As measured, Ta2O5 (Amm2) has a band gap of 4.0 eV (powder, diffuse reflectance). Within hybrid DFT (HSE06), Ta2O5 (tantalum oxide) [C2/m, No. 12] is found to have a calculated E_g (direct) of 4.64 eV. Ag2Mo4S9 (silver molybdenum sulfide) [P21, No. 4] was studied in HSE06+D3, where its calculated E_g (direct) equals 1.69 eV, its ρ_calc equals 5.49 g/cm^3 and its energy above the lowest-energy combination of other phases equals 51 meV atom⁻¹. LaTiClF6 [P63/mmc, No. 194] was studied in hybrid DFT (HSE06), where its calculated E_g (direct) equals 3.97 eV and its calculated band gap with SOC equals 3.91 eV. Th(OH)2F2 [P42/mbc, No. 135] was studied in hybrid DFT (HSE06), where its calculated E_g (direct) equals 5.97 eV. Within HSE06+D3, Ba2Sr2Cu2MgScO5TeSeF [P4/nmm, No. 129] is found to have a calculated E_g (direct) of 2.67 eV, a calculated band gap with SOC of 2.50 eV and an energy above the lowest-energy combination of other phases of 48 meV atom⁻¹. Within hybrid DFT (HSE06), BePdI4 (beryllium palladium iodide) [Ibam, No. 72] is found to have a calculated E_g (direct) of 2.30 eV and a calculated band gap with SOC of 1.88 eV. Within hybrid DFT (HSE06), ThZr2O6 [P-1] is found to have a calculated E_g (direct) of 5.58 eV. LiBiS2 [I41/amd] was studied in hybrid DFT (HSE06), where its calculated E_g (direct) equals 1.19 eV. Within hybrid DFT (HSE06), TlLu7Ge4O20 [P1, No. 1] is found to have a calculated E_g (direct) of 3.96 eV and a calculated band gap with SOC of 3.94 eV. Within hybrid DFT (HSE06), MgZnS2 (magnesium zinc sulfide) [P3m1, No. 156] is found to have a calculated E_g (direct) of 3.27 eV, a ρ_calc of 3.28 g/cm^3 and an energy above the lowest-energy combination of other phases of 96 meV atom⁻¹. Na2NiGa6Al20O41 [C2/m] was studied in hybrid DFT (HSE06), where its calculated E_g (direct) equals 2.79 eV. ScWN3 (scandium tungsten nitride) [C2/c, No. 15] was studied in hybrid DFT (HSE06), where its calculated E_g (direct) equals 2.98 eV and its calculated band gap with SOC equals 2.88 eV. As measured, LiFeO2 (cubic, Fm-3m) has a density of 4.368 g/cm³ (single crystal). LiFeO2 (lithium iron oxide) [Fd-3m, No. 227] was studied in hybrid DFT (HSE06), where its calculated E_g (direct) equals 2.81 eV, its ρ_calc equals 4.34 g/cm^3 and its energy above the lowest-energy combination of other phases equals 35 meV atom⁻¹. When ZnGeN2 (Pna21) is measured, the band gap is 3.2 eV (powder, diffuse reflectance at room temperature). When ZnGeN2 (orthorhombic, Pna21) is measured, the band gap is 3.3 eV. Within hybrid DFT (HSE06), chalcopyrite ZnGeN2 is found to have a calculated E_g (direct) of 3.02 eV, a calculated band gap with SOC of 3.02 eV, a ρ_calc of 6.08 g/cm^3 and an energy above the lowest-energy combination of other phases of 9 meV atom⁻¹. Within hybrid DFT (HSE06), BaSrLaInO5 [Pnma, No. 62] is found to have a calculated E_g (direct) of 4.03 eV. HgBeF4 [I41/a] was studied in hybrid DFT (HSE06), where its calculated E_g (direct) equals 5.06 eV and its calculated band gap with SOC equals 4.63 eV. Within hybrid DFT (HSE06), Ba2Sc2O5 (barium scandium oxide) [Pc, No. 7] is found to have a calculated E_g (direct) of 3.07 eV and a calculated band gap with SOC of 3.07 eV. ZnAl2SiP4 [I-42m, No. 121] was studied in DFT (r2SCAN), where its calculated E_g (direct) equals 1.76 eV. W2Mo7Se4S62 [C2, No. 5] was studied in HSE06+D3, where its calculated E_g (direct) equals 2.37 eV, its calculated band gap with SOC equals 2.28 eV, its ρ_calc equals 3.08 g/cm^3 and its energy above the lowest-energy combination of other phases equals 43 meV atom⁻¹. In the lab, Si2Te3 (P-31c) shows a density of 4.39 g/cm³. In the lab, Si2Te3 (hexagonal, P-31c) shows a band gap of 1.89 eV. Within hybrid DFT (HSE06), Si2Te3 [P-3] is found to have a calculated E_g (direct) of 2.74 eV, a calculated band gap with SOC of 2.63 eV, a ρ_calc of 3.56 g/cm^3 and an energy above the lowest-energy combination of other phases of -39 meV atom⁻¹. CuSbN2F6 [Pnma, No. 62] was studied in hybrid DFT (HSE06), where its calculated E_g (direct) equals 3.79 eV and its calculated band gap with SOC equals 3.72 eV. Within hybrid DFT (HSE06), Ca2YbCd2As2Se2 [R-3m] is found to have a calculated E_g (direct) of 1.71 eV. Within hybrid DFT (HSE06), TlAlAs2S5 [P1] is found to have a calculated E_g (direct) of 2.91 eV and a calculated band gap with SOC of 2.42 eV. Experimentally, Bi4Ti3O12 (orthorhombic, Aea2) has a density of 7.85 g/cm³. Experimentally, Bi4Ti3O12 (phase not stated) has a band gap of 3.1 eV. Within hybrid DFT (HSE06), Bi4Ti3O12 (bismuth titanium oxide) [Cc, No. 9] is found to have a calculated E_g (direct) of 3.92 eV, a calculated band gap with SOC of 3.34 eV, a ρ_calc of 7.92 g/cm^3 and an energy above the lowest-energy combination of other phases of 4 meV atom⁻¹.